Simulation summary

formula	space group	system	theory	remark	ionization potential [eV]	expt.
(110)-oriented zincblende cadmium telluride surface	No. 216	t_film = 11.7 Å	LDA	-	5.49	ionisation energy 5.78 eV ((110) face)
Janus PtSSe	P3m1	sheet, 1 layer	rev-vdW-DF2	doubtful	5.70	-